Calculated properties

Within r2SCAN+D3(BJ), C12H12N2Te2 [P-1] (at 6 GPa) is found to have a mean atomic volume of 8.9 Å³/atom. In the lab, C12H12N2Te2 (P-1) at ambient pressure shows a volume of 11.63 Å³/atom (93 K, diffraction).